DFT results

| Formula | Symmetry | Case | Method | Remark | Result | measured |
|---|---|---|---|---|---|---|
| ordered Hf0.5Ti0.5O2 | #12 | (100) face, 10.1 Å thick layer | MACE-MPA-0 (machine-learned potential) | - | surface energy σ 0.89 J m-2 | - |
| half-Heusler NiMnSb | #216 | (110) face, 6.3 Å thick layer | GGA-PBE | - | workfunction 4.45 eV | - |
| Sc2Ga4YAlN8 | #119 | - | GGA-PBEsol | - | orientationally averaged effective hole mass (harmonic average) 1.387 mₑ; energy relative to the composition-weighted average of ScGa2AlN4 and ScGa2YN4 in their P-42m forms 27.91 meV per atom | - |
| Ti2TaNbRu4 | P4/mmm | Bi substituting for Ta, 1 in 4 | GGA-PBE | doubtful | density of states within about 0.4 eV of the Fermi energy 0.778 states/eV per atom | - |
| Mg2CdSe2S | #36 | As_Se, with 8.33% arsenic | r²SCAN+rVV10 | - | total magnetization of the cell 1 Bohr magnetons; maximum site-projected spin moment 0.326 Bohr magnetons | - |
| Na2TaVO6 | R3 | - | PBE+U | doubtful | orientationally averaged effective hole mass (harmonic average) 2.214 mₑ | - |
| ordered In0.75Ga0.25Te0.5Se0.5 | #8 | - | LDA | - | compression modulus 27 GPa | - |
| PbSiGe2 | P3m1 | - | PET-OMAD-S (machine-learned potential) | - | V/N 26.1 Å3/atom | - |
| GeSiCSn | Pm | neutral Si interstitial, 24-atom cell | GGA-PBE | - | density of states within about 0.4 eV of the Fermi energy 0.248 states/eV per atom | - |
| GeBiSbSe4 | #160 | ultrathin sheet, 2L | r²SCAN+rVV10 | doubtful | workfunction 5.89 eV | - |
| Y2C electride | - | (11-20) face, 7.2 Å thick layer | r²SCAN | - | workfunction 2.81 eV | Y2C (R-3m): work function 2.9 eV (polycrystal, photoelectron spectroscopy) |
| PtPBr | #156 | - | PBE+rVV10L | doubtful: the average over energy may be far from the value at the Fermi level itself, and can even change the other way | density of states within about 0.4 eV of the Fermi energy 0.125 states/eV per atom | - |
| tungsten aluminum nitride (WAlN2) | #156 | (11-20) face, 5.9 Å thick layer | rSCAN | - | CBM depth below vacuum 3.48 eV | - |
| ordered Hg0.25Zn0.75S | #156 | Au_Zn (site 5 of 6), with 16.7% gold | vdW-DF-cx | - | calculated highest occupied to lowest unoccupied eigenvalue gap 0.000 eV | - |
| Ga2Al2As3Bi | #6 | - | GGA-PBE | - | cell parameter a 7.253 angstrom; b 4.188 angstrom; cell length c 7.275 angstrom; conventional-cell β 109.5 ° | - |
| SiO2 | P21 | neutral Si vacancy (site 1 of 2), 36-atom cell | GGA-PBEsol | - | calculated widest DOS gap near the Fermi level EF 3.709 eV; calculated highest occupied to lowest unoccupied eigenvalue gap 1.003 eV | undoped SiO2 (phase not stated): band gap 9.0 eV (300 K) |
| WSeTe | #186 | ultrathin sheet, 1L nanosheet | HSE06@PBE | doubtful | ionization potential 5.33 eV | - |
| B2 TiRu | Pm-3m | (110) surface, 6.5 Å film | PET-OMAD-S (machine-learned potential) | - | surface energy σ 2.66 J m-2 | - |
| tolbachite (CuCl2) | - | - | PBE+D3(BJ) | - | cell parameter a 6.835 angstrom; b 3.316 angstrom; cell length c 6.537 angstrom; conventional-cell β 119.3 ° | a = 6.904, b = 3.3, c = 6.824 Å (298 K, powder X-ray diffraction, on the paper's own axes) |
| β-Ge3N4 | - | (0001) face, 4.7 Å thick layer | LDA | doubtful: it includes the strain energy of another functional's geometry | surface energy σ 2.43 J m-2 | - |
| MnCo2Pd intermetallic | #99 | (110) face, 7.8 Å thick layer | r²SCAN | - | net magnetization 2.06 μ_B/atom | - |
| Ga2TeSe | P-3m1 | sheet, 1 layer | HSE06@PBE | doubtful | CBM depth below vacuum 3.88 eV | - |
| SrZnNF | #129 | (100) face, 3.7 Å thick layer | GGA-PBEsol | - | surface energy σ 0.70 J m-2 | - |
| γ-TiCu | #129 | - | GGA-PBE | - | ΔEf -0.14 eV/atom | formation enthalpy -19.2 kJ/mol, or -0.0995 eV/atom (powder, high-temperature calorimetry) |